| Compound | Space group | Case | Theory | Remark | Result | experimental value |
|---|---|---|---|---|---|---|
| Ni₄AuCuSn₂ | R3̄m | Al_Sn, 1 out of 8 | DFT-r2SCAN | - | lattice parameter along the a axis 4.218 angstrom; length of lattice vector c 21.05 angstrom; ⟨d⟩ from the doped site to its 14 NNs 2.727 angstrom; volume change per atom -1.374 % | - |
| RuAl | - | (110) surface slab, ~11 Å thick | DFT-PBE | - | lattice parameter along the a axis 3.004 angstrom; b 4.248 angstrom; mean nearest-neighbour distance 2.586 angstrom; height difference Δz between the highest and lowest atoms 8.442 angstrom | - |
| Sn | I4₁/amd | - | DFT-PBE | - | lattice parameter along the a axis 4.705 angstrom; length of lattice vector c 6.650 angstrom; density 5.357 g cm⁻³; mean nearest-neighbour distance 2.880 angstrom; mean bond length at the Sn site for 4-fold coordination 2.880 angstrom | Sn (phase not stated): density = 7.3 g/cm³ (293 K, higher of two allotrope values) |
| perovskite-type LaRh₃B | - | P_B, 1 out of 8 | DFT-r2SCAN | - | lattice parameter along the a axis 4.285 angstrom; ⟨d⟩ from the doped site to its 6 NNs 2.237 angstrom; volume change per atom 1.959 % | - |
| Ba₂Li₂CS | P6̄m2 | - | DFT-r2SCAN | - | lattice parameter along the a axis 4.174 angstrom; length of lattice vector c 8.724 angstrom; density 4.197 g cm⁻³; mean nearest-neighbour distance 2.610 angstrom; shortest nearest-neighbor distance 2.410 angstrom | - |
| InB₂PAs₂ | P3m1 | Si_B (next to 4 As), 1 out of 8 | DFT-r2SCAN | - | lattice parameter along the a axis 3.683 angstrom; length of lattice vector c 9.230 angstrom; ⟨d⟩ from the doped site to its 4 NNs 2.381 angstrom; volume change per atom 4.154 % | - |
| fcc Ir | Fm3̄m | - | DFT-PBEsol | - | lattice parameter along the a axis 3.830 angstrom | a = 3.839 Å (fcc, synthetic) |
| Be₂Cu | Fd3̄m | Zn_Cu, 1 out of 8 | DFT-PBE | - | lattice parameter along the a axis 6.027 angstrom; ⟨d⟩ from the doped site to its 16 NNs 2.547 angstrom; volume change per atom 1.079 % | - |
| InSb₃Se₂Te₄ | Pm | - | PBE+D3(BJ) | - | lattice parameter along the a axis 7.208 angstrom; b 4.195 angstrom; length of lattice vector c 9.918 angstrom; density 6.535 g cm⁻³; mean nearest-neighbour distance 2.915 angstrom; angle β between the conventional lattice vectors a and c 103.3 ° | - |
| ZrNb3Si2C6 | P3m1 | B substituting for C (site 3 of 6), 1 in 18 | DFT-r2SCAN | - | lattice parameter along the a axis 3.333 angstrom; length of lattice vector c 16.75 angstrom; ⟨d⟩ from the doped site to its 4 NNs 2.047 angstrom; volume change per atom 1.185 % | - |
| reidite (ZrSiO4) | I41/a | - | DFT-PBE | - | lattice parameter along the a axis 4.773 angstrom; length of lattice vector c 10.60 angstrom; density 5.040 g cm⁻³; mean nearest-neighbour distance 1.754 angstrom; shortest nearest-neighbor distance 1.675 angstrom | a = 4.776, c = 10.62 Å (diffraction), density = 5.16 g/cm³ (reidite, scheelite type) |
| ordered Hf₀.₇₅Zr₀.₂₅N | Pmmm | C_N (site 1 of 3), 25% C-doped | DFT-r2SCAN | - | lattice parameter along the a axis 3.229 angstrom; b 4.554 angstrom; length of lattice vector c 6.461 angstrom; ⟨d⟩ from the doped site to its 6 NNs 2.268 angstrom; volume change per atom 2.128 % | - |
| GaB₂P₃ | Cmc2₁ | Si_B (site 2 of 2), 25% Si-doped | DFT-PBE | - | lattice parameter along the a axis 3.469 angstrom; b 19.05 angstrom; length of lattice vector c 5.641 angstrom; ⟨d⟩ from the doped site to its 4 NNs 2.243 angstrom; volume change per atom 7.808 % | - |
| CrSe | P6₃/mmc | - | DFT-PBEsol | not the ground state | lattice parameter along the a axis 3.674 angstrom; length of lattice vector c 5.783 angstrom; density 6.433 g cm⁻³; mean nearest-neighbour distance 2.567 angstrom; shortest nearest-neighbor distance 2.567 angstrom | a = 3.71, c = 6.03 Å (NiAs type), density = 6.1 g/cm³ (hexagonal, 298 K) |
| Ba₂CaWO₆ | I4/m | - | DFT-PBEsol | - | lattice parameter along the a axis 5.880 angstrom; length of lattice vector c 8.413 angstrom | a = 5.937, c = 8.402 Å (diffraction) |
| Nb₂CrCo₃ | P6₃/mmc | - | DFT-r2SCAN | - | lattice parameter along the a axis 4.813 angstrom; length of lattice vector c 7.569 angstrom | - |